| crystal | symmetry | case | method | remark | result | experimental value |
|---|---|---|---|---|---|---|
| PtAuScMg | P4mm, No. 99 | using the MgScIrPt cell parameters | DFT-r2SCAN | - | ab-plane electron-phonon resistivity at room temperature 12.37 micro-ohm cm; phonon contribution to the c-axis resistivity at room temperature 11.81 micro-ohm cm; electron-phonon mass enhancement parameter λ 0.448; electron mean free path (EMFP) at room temperature 8.488 nm | - |
| In₅P₃As₂ | Imm2, No. 44 | - | vdW-DF3-opt2 | - | cell volume per atom 27.1 Å³/atom | - |
| Ni₃RuLu₂ | R-3m, No. 166 | - | DFT-HSE06 | - | cell volume per atom 15.1 Å³/atom | - |
| Zn₆S₃Se₂Te | P31m, No. 157 | - | DFT-PBEsol | - | computed band gap 1.11 eV | - |
| PdPtZr₂Si₂ | P-6m2, No. 187 | - | HISS+SOC | - | computed band gap 0.00 eV | - |
| Mg2PbSnTe4 | P2/m | - | PET-MAD-S 1.6 (machine-learned potential) | - | lowest optical phonon frequency at Γ (imaginary shown as negative) 34.51 cm⁻¹ | - |
| CaLiAl | P-62m | - | HSEsol | doubtful | density of states within about 0.2 eV of the Fermi energy 0.794 states/eV per atom | - |
| Ag₂Pt₃Pd₃ | C2/m, No. 12 | - | PET-MAD-S 1.6 (machine-learned potential) | - | ΔE_f -0.04 eV per atom | - |
| AgAlS2 | R-3m | - | DFT-r2SCAN | - | cell volume per atom 19.6 Å³/atom | AgAlS2 (P3m1): volume 18.14 Å³/atom (diffraction) |
| Zn₂NaRbAs₂ | P-3m1, No. 164 | - | DFT-PBEsol | - | bulk modulus B 36 GPa | - |
| CdCsP | P4/nmm, No. 129 | - | PBEsol+D3(BJ) | - | ΔE_f -0.41 eV per atom | - |
| BaCo2Sb2 | I4/mmm | - | DFT-r2SCAN | without LO-TO splitting | highest optical phonon frequency at Γ 226 cm⁻¹ | - |